Calculations on Bi4Pd3Ce3 [I-43d] with rev-vdW-DF2 yield an enthalpy of formation of -0.8 eV/atom. Calculations on MnCoNiLi3O6 [C2] with PBEsol, harmonic, on the crystal relaxed again in that (remark: without LO-TO splitting) yield a maximum zone-center phonon frequency (no LO-TO splitting) of 579 1/cm. With DFT-LDA, we obtain for chromium aluminium carbide MAX phase [P63/mmc] a total magnetic moment per atom of 0.0 μB per atom. Calculations on Mn7SiO12 [I41/acd] with SCAN yield a spin magnetic moment μS on the manganese atom of 4.14 μB. With r²SCAN+D3, we obtain for thenardite-type disilver sulfate a computed VBM–CBM gap of 1.7 eV. Experimentally, it has an optical gap of 3.86 eV (at room temperature, by diffuse reflectance, on a polycrystalline sample). Calculations on tetragonal WSi2 [I4/mmm] with rVV10 yield a single-crystal elastic constant C33 of 516 GPa, a single-crystal elastic constant C44 of 194 GPa and a single-crystal elastic constant C66 of 199 GPa. As measured, it has a C33 of 552.3 GPa, a C44 of 211.6 GPa and a C66 of 217.5 GPa. Calculations on cerium monosilicide (CeSi) [Pnma] with SCAN yield a spin magnetic moment μS on the cerium atom of 1.06 μB. With r²SCAN+rVV10, we obtain for K2Mo2O7 [P-1] an a of 6.908 angstrom, a b-axis length of 7.180 angstrom, a lattice parameter c of 7.478 angstrom, a lattice angle α of 82.66 °, a unit-cell angle β of 67.59 ° and an interaxial angle gamma of 85.27 °. Calculations on lutetium nickel borocarbide (LuNi2B2C) [I4/mmm] with AM05 yield an orientation-averaged shear modulus G of 79.2 GPa, an orientation-averaged Young's modulus of 211 GPa, an isotropic Poisson's ratio of 0.330, a single-crystal elastic constant C11 of 296 GPa, a single-crystal elastic constant C12 of 176 GPa and a single-crystal elastic constant C13 of 148 GPa. Measurements on LuNi2B2C (I4/mmm) find a C11 of 293.9 GPa (77 K, ultrasonic phase method) and a C12 of 163.4 GPa (77 K, ultrasonic phase method). With r²SCAN, we obtain for Li2MoO4 [R-3] a computed lowest direct bandgap of 4.88 eV. Calculations on Mg3SrSiN4 [I41/a] with HSE yield an a of 11.492 angstrom and a lattice parameter c of 13.516 angstrom. As measured, it has a = 11.495, c = 13.512 Å (293 K, diffraction). With vdW-DF-cx, we obtain for AlTa4C3 MAX phase (remark: without LO-TO splitting) a maximum zone-center phonon frequency (no LO-TO splitting) of 722 1/cm. When AlTa4C3 (P63/mmc) is measured, the highest zone-centre phonon is 685 cm⁻¹ (α, highest Raman-active mode, E1g, Raman spectroscopy).